{"formula": "BaLaRhPd(001) surface", "sg": "Pmmn", "xc": "r2SCAN+rVV10", "surface energy [J/m²]": 0.36}
{"formula": "Mg6ZnAlSbTe7", "sg": "Pm", "xc": "a search for surface states (r2SCAN+rVV10)", "remark": "may differ on a face or cut of like energy; a learned potential puts a cut that couldn't be used 0.07 J/m² lower", "theoretical total in-gap energy width of surface states [eV]": 0.32, "theoretical intrusion of filled surface bands into the bulk gap [eV]": 0.08, "theoretical band gap narrowing due to unoccupied surface states [eV]": 0.24}
{"formula": "Al8C3N4", "sg": "Cm", "xc": "r2SCANh", "formation energy per atom [eV/atom]": -0.94}
{"formula": "K40BiCu7O16Se8", "sg": "Fmm2", "xc": "HSEsol", "theoretical band-gap energy (incl. SOC) [eV]": 1.78, "density [g/cm^3]": 2.69, "E_compound − E_competing phases [meV per atom]": 18}
{"formula": "Li2BaSrSb2", "sg": "P-3m1", "xc": "r²SCAN", "density [g/cm^3]": 4.44, "E_compound − E_competing phases [meV per atom]": 2, "atomisation energy per atom [eV/atom]": 3.15}
{"formula": "alpha-CuAlCl4", "xc": "HSE", "theoretical band gap [eV]": 4.41, "experiment": "optical gap 4.39 eV (powder, diffuse reflectance)"}
{"formula": "sulvanite-type Cu3TaSe4(100) surface", "xc": "r²SCAN", "surface energy [J/m²]": 0.45}
{"formula": "NaGeN", "sg": "P63mc", "xc": "r²SCAN", "theoretical minimum direct energy gap [eV]": 2.38}
{"formula": "Ti2Re", "sg": "P-3m1", "case": "(01-11) surface", "xc": "r²SCAN", "work function Φ [eV]": 4.52}
{"formula": "CuReO4", "sg": "P2/c", "xc": "r2SCAN+U+rVV10", "density [g/cm^3]": 7.91, "E_compound − E_competing phases [meV per atom]": -18, "experiment": "CuReO4 (phase not stated): density 5.7 g/cm³"}
{"formula": "Cu2HfI6", "sg": "P21/c", "xc": "r2SCAN+rVV10", "density [g/cm^3]": 5.61, "E_compound − E_competing phases [meV per atom]": 1, "atomisation energy per atom [eV/atom]": 3.28}
{"formula": "Al10Si2O19", "sg": "Pm", "xc": "r²SCAN", "volume [Å³/atom]": 11.2}
{"formula": "FeAsO3", "sg": "P21/c", "xc": "r2SCAN+U", "shear modulus G [GPa]": 18, "tensile modulus [GPa]": 42}
{"formula": "ThPt5", "sg": "F-43m", "xc": "r²SCAN", "volume [Å³/atom]": 18.0}
{"formula": "Cu3BSe3", "sg": "Pnma", "xc": "HSE06+D3", "volume [Å³/atom]": 17.7}
{"formula": "KAc2SbTe2", "sg": "P-3m1", "case": "(0001) surface", "xc": "r2SCAN+rVV10", "ionisation energy [eV]": 2.49}